Relaxed structures from a DFT study of Cd on Hf's site in HfO2 (P42/nmc)

They can include metastable forms and reference structures, such as a clean host or a free molecule. Learned potentials proposed many of the starting structures, and made any amorphous part.

A periodic cell (CdHf19O40), relaxed in DD-RSH-CAM with forces of up to 0.20 eV/Å left:
60
Lattice="3.5764 7.1528 -5.2019 3.5764 7.1528 5.2019 7.1528 -3.5764 -5.2019" pbc="T T T"
O 9.844 2.31 -8.179
O 8.199 4.462 -7.638
Hf 6.282 4.496 -6.582
Hf 9.776 4.668 -6.338
O 6.505 2.67 -5.721
O 9.581 2.77 -5.666
O 13.695 9.835 -5.515
O 6.004 6.343 -5.437
O 9.831 6.463 -5.377
O 8.067 0.942 -5.007
O 4.621 4.239 -5.029
O 7.999 4.682 -5.027
O 7.901 8.094 -4.985
O 11.628 8.177 -5.039
Hf 8.032 2.819 -4.08
Hf 11.611 6.371 -3.963
Hf 8.058 9.874 -3.95
Hf 4.382 2.542 -3.861
Hf 4.524 5.905 -3.9
Hf 8.055 6.419 -3.85
Hf 11.669 9.859 -3.872
Hf 8.12 -0.652 -3.829
O 4.336 7.992 -3.722
O 6.273 2.508 -3.068
O 9.842 10.199 -3.066
O 9.802 2.785 -3.015
O 6.297 -0.798 -2.771
O 2.615 2.649 -2.799
O 6.291 6.139 -2.849
O 9.817 6.08 -2.826
O 6.33 9.961 -2.836
O 8.294 8.109 -2.497
O 4.476 0.947 -2.362
O 8.13 0.913 -2.373
O 4.502 4.337 -2.378
O 7.952 4.339 -2.413
O 11.495 8.014 -2.444
O 4.373 7.924 -2.307
O 8.048 11.798 -2.347
Hf 9.748 4.359 -1.471
Hf 6.32 1.007 -1.424
Hf 2.761 0.89 -1.329
Hf 2.615 4.492 -1.319
Hf 6.254 4.548 -1.304
Cd 6.384 8.032 -1.291
Hf 6.314 11.566 -1.282
Hf 9.872 7.898 -1.215
O 6.082 2.737 -0.389
O 2.401 2.58 -0.235
O 10.056 6.075 -0.211
O 6.242 6.14 -0.08
O 6.2 9.895 -0.104
O 8.131 4.402 0.143
O 4.188 4.524 0.236
O 8.274 7.954 0.277
O 4.238 8.076 0.357
Hf 8.13 6.141 1.283
Hf 4.556 6.285 1.382
O 6.398 6.239 2.398
O 4.506 7.873 3.021

A periodic cell (CdHf19O40, charge -1, net moment 1 μB), relaxed in DD-RSH-CAM:
60
Lattice="3.5764 7.1528 -5.2019 3.5764 7.1528 5.2019 7.1528 -3.5764 -5.2019" pbc="T T T"
O 9.944 2.633 -8.012
O 8.188 4.516 -7.584
Hf 6.318 4.464 -6.581
Hf 9.819 4.484 -6.355
O 6.573 2.649 -5.743
O 9.659 2.677 -5.509
O 9.836 6.35 -5.484
O 6.208 6.224 -5.419
O 13.521 9.776 -5.409
O 8.07 0.839 -4.984
O 4.635 4.277 -4.994
O 7.96 8.012 -4.995
O 11.438 8.222 -4.984
O 8.085 4.554 -4.95
O 4.574 7.982 -4.392
Hf 8.014 2.699 -4.011
Hf 11.557 6.407 -4.021
Hf 8.089 9.829 -4.011
Hf 4.539 6.004 -3.936
Hf 8.034 6.318 -3.877
Hf 8.103 -0.818 -3.797
Hf 4.306 2.589 -3.831
Hf 11.755 9.882 -3.825
O 6.22 2.478 -3.099
O 9.875 10.194 -3.118
O 6.233 -0.681 -2.917
O 9.779 2.694 -2.897
O 6.376 10.033 -2.886
O 2.515 2.603 -2.804
O 9.842 6.072 -2.847
O 6.256 6.151 -2.826
O 8.302 8.098 -2.525
O 4.387 0.952 -2.371
O 4.434 4.347 -2.387
O 7.925 4.34 -2.365
O 11.578 8.09 -2.429
O 8.089 0.89 -2.344
O 8.081 11.804 -2.305
O 4.433 8.307 -2.242
Hf 6.254 0.956 -1.432
Hf 9.706 4.359 -1.385
Hf 6.307 11.602 -1.367
Hf 2.72 0.861 -1.25
Hf 2.638 4.459 -1.262
Hf 6.193 4.581 -1.256
Cd 6.41 8.088 -1.31
Hf 9.877 7.915 -1.244
O 5.944 2.736 -0.491
O 2.642 2.648 -0.25
O 9.919 6.11 -0.27
O 6.251 6.219 -0.093
O 6.147 9.981 -0.115
O 8.06 4.411 0.186
O 4.318 4.56 0.249
O 8.238 8.046 0.243
O 4.238 8.059 0.449
Hf 8.074 6.227 1.26
Hf 4.537 6.282 1.423
O 6.364 6.24 2.395
O 4.463 7.754 3.172

A periodic cell (CdHf19O40, charge -2), relaxed in DD-RSH-CAM:
60
Lattice="3.5764 7.1528 -5.2019 3.5764 7.1528 5.2019 7.1528 -3.5764 -5.2019" pbc="T T T"
O 9.814 2.525 -8.11
O 8.127 4.521 -7.52
Hf 6.324 4.471 -6.471
Hf 9.881 4.496 -6.461
O 6.384 2.661 -5.536
O 9.712 2.698 -5.535
O 6.323 6.288 -5.473
O 9.767 6.298 -5.517
O 13.461 9.755 -5.488
O 8.042 8.1 -4.974
O 8.079 0.863 -4.888
O 4.625 4.445 -4.901
O 8.018 4.497 -4.888
O 11.467 8.066 -4.897
Hf 8.056 -0.967 -3.935
Hf 4.405 2.67 -3.875
Hf 8.049 2.679 -3.902
Hf 4.46 6.237 -3.898
Hf 8.041 6.325 -3.934
Hf 11.609 6.267 -3.905
Hf 8.061 9.85 -3.898
Hf 11.625 9.833 -3.905
O 6.285 -0.736 -2.908
O 6.23 2.651 -2.918
O 9.868 2.715 -2.918
O 6.261 6.11 -2.913
O 9.813 6.105 -2.906
O 6.26 9.985 -2.913
O 9.861 9.996 -2.91
O 2.631 2.678 -2.833
O 4.351 8.033 -2.464
O 8.172 8.062 -2.465
O 4.44 0.954 -2.334
O 8.069 1.024 -2.269
O 8.031 4.344 -2.271
O 4.433 4.404 -2.291
O 11.548 7.998 -2.318
O 8.091 11.692 -2.29
Hf 2.684 0.891 -1.302
Hf 6.259 0.954 -1.338
Hf 9.841 4.405 -1.338
Hf 2.622 4.465 -1.268
Hf 6.233 4.511 -1.345
Cd 6.262 8.044 -1.304
Hf 9.795 8.014 -1.26
Hf 6.291 11.577 -1.343
O 2.623 2.648 -0.271
O 6.214 2.757 -0.286
O 9.91 6.214 -0.314
O 6.275 6.135 -0.141
O 6.246 9.953 -0.142
O 0.903 0.835 0.228
O 8.208 4.446 0.304
O 4.317 4.491 0.301
O 4.321 8.044 0.308
O 8.199 8.043 0.307
Hf 8.066 6.244 1.296
Hf 4.541 6.264 1.328
O 6.314 6.265 2.369
O 4.506 7.99 2.866

A periodic cell (CdHf19O40, charge -1, atomic moments summing to 0.9 μB), relaxed in r2SCAN with forces of up to 0.10 eV/Å left:
60
Lattice="3.5764 7.1528 -5.2019 3.5764 7.1528 5.2019 7.1528 -3.5764 -5.2019" pbc="T T T"
O 9.779 2.67 -8.001
O 8.105 4.798 -7.299
Hf 9.95 4.538 -6.546
Hf 6.326 4.476 -6.369
O 6.254 2.64 -5.468
O 9.691 2.81 -5.452
O 6.317 6.345 -5.444
O 9.706 6.299 -5.431
O 13.457 9.68 -5.434
O 11.569 7.928 -4.974
O 7.956 8.228 -4.996
O 8.059 0.95 -4.891
O 4.691 4.495 -4.873
O 7.835 4.515 -4.689
Hf 8.07 -0.965 -4.031
Hf 4.535 2.631 -4.006
Hf 7.95 6.432 -3.982
Hf 11.676 9.698 -3.978
Hf 4.44 6.233 -3.868
Hf 11.363 6.186 -3.861
Hf 8.066 2.719 -3.79
Hf 8.21 9.905 -3.786
O 6.277 10.069 -3.072
O 6.351 -0.739 -2.867
O 9.919 2.647 -2.868
O 6.258 6.068 -2.854
O 6.201 2.66 -2.838
O 9.633 6.082 -2.827
O 10.024 10.038 -2.829
O 4.434 8.064 -2.504
O 8.212 8.164 -2.487
O 11.559 7.939 -2.383
O 4.443 0.933 -2.343
O 8.045 1.07 -2.28
O 4.314 4.377 -2.328
O 8.144 11.627 -2.31
O 8.008 4.15 -2.044
Hf 2.651 0.864 -1.362
Hf 6.12 4.428 -1.366
Hf 6.279 11.608 -1.442
Hf 6.25 0.94 -1.345
Cd 6.31 7.912 -1.283
Hf 9.824 4.399 -1.22
Hf 2.568 4.603 -1.219
Hf 9.819 7.999 -1.228
O 2.376 2.695 -0.596
O 6.509 9.89 -0.351
O 10.016 6.222 -0.312
O 6.305 2.73 -0.185
O 6.319 5.988 -0.081
O 0.873 0.784 0.211
O 4.36 8.049 0.239
O 4.276 4.464 0.252
O 8.24 7.931 0.295
O 8.421 4.425 0.533
Hf 4.526 6.27 1.283
Hf 8.042 6.211 1.413
O 6.186 9.707 1.855
O 6.224 6.353 2.383
O 4.427 8.093 2.83
